Computed values

Crystal  Space group  Method  Calculated band gap [eV]  measured
CaAu2Cl4  I4/mcm  HSE  3.5  -
orthorhombic Li₇NBr₄  Imm2, orthorhombic  r2SCAN+rVV10  2.9  -
gamma-MoC  P-6m2  r2SCANh  0.0  MoC (phase not stated): band gap 0 eV (a metal, no gap)
rhombohedral lead dibromide (PbBr₂)  R-3m, rhombohedral  HSE  3.4  PbBr2 (Pnma): optical gap 3.93 eV (8 K, two-photon excitation spectroscopy)